Computed values

## orthorhombic CdSiPBi [No. 24], uniaxial strain ∥ [010]: -1.2%
HSE results
calculated bandgap energy: 0.41 eV

## monoclinic Lu4N2S2Se [No. 12]
HSE results
calculated bandgap energy: 2.36 eV

## rhombohedral Ca4N2HI [No. 166]
HISS results
calculated bandgap energy: 3.45 eV

## A15 V3Au
HSE results
calculated bandgap energy: 0.00 eV
lab value: band gap = 0 eV (A15, a metal, no gap)

## MgHgTe2 [I-42d], at 3 GPa
LDA results
calculated bandgap energy: 0.79 eV

## tetragonal In4GeSb2Te [No. 121]
HSE results
calculated bandgap energy: 0.29 eV

## tetragonal CdCN2 (cadmium carbodiimide) [No. 122]
r²SCAN results
calculated bandgap energy: 2.81 eV

## Sc2GeSb2Te7 [P-3m1]
PBEsol0 results
calculated bandgap energy: 1.05 eV

## rhombohedral BeZn4SeTe4 [No. 160]
OFR2 results
calculated bandgap energy: 1.07 eV

## tetragonal CaPdSn [No. 129], same cell size and shape as CaNiSn
r2SCAN+rVV10 results
calculated bandgap energy: 0.00 eV

## rhombohedral WSTe [No. 160]
LDA results
calculated bandgap energy: 0.20 eV

## tetragonal Mg2NbPd3 [No. 123]
optB86b-vdW results
calculated bandgap energy: 0.00 eV

## magnesite (MgCO3) [R-3c], +1.5% biaxial strain in the (0001) plane
WC results
calculated bandgap energy: 4.94 eV

## tetragonal Ti3Zn2Al [No. 123]
LDA results
calculated bandgap energy: 0.00 eV

## tetragonal K2TeBr4 [No. 139]
HSE results
calculated bandgap energy: 2.63 eV

## monoclinic SO3 (sulfur(VI) oxide) [No. 14], [001], [010] shear strain component = +1.5%
HSE06+D3(BJ) results
calculated bandgap energy: 7.78 eV

## orthorhombic BaSe3 (barium triselenide) [No. 63]
r2SCAN+D3(BJ)-ATM+SOC results
calculated bandgap energy: 0.45 eV
lab value: BaSe3 (P-421m): band gap = 1.6 eV (powder, optical absorption edge)

## Hg2CdSeTe2 [Imm2], at 3 GPa
HSE results
calculated bandgap energy: 0.42 eV

## NiCu3Ag2 [P-3m1], +2% uniaxial strain along [0001]
OFR2 results
calculated bandgap energy: 0.00 eV

## orthorhombic LaScO3 [Pnma], -0.8% biaxial strain in the (001) plane
GW (G0W0 from HSE06) results
calculated bandgap energy: 6.79 eV
lab value: unstrained LaScO3 (Pnma): band gap = 6.0 eV (onset of optical conductivity)

## trigonal ordered Cd0.5Hg0.25Zn0.25Te [No. 156], [0001], [11-20] shear strain component = +2.25%
HSE results
calculated bandgap energy: 0.97 eV

## Si5C2Ge3 [R3m], at 2 GPa
r2SCAN+SOC results
calculated bandgap energy: 0.00 eV

## Y4AsP2Te [Cmmm]
MS0 results
calculated bandgap energy: 0.00 eV

## trigonal ordered Mg0.5Cd0.5S0.5Se0.5 [No. 156], 3 GPa
HSE results
calculated bandgap energy: 2.33 eV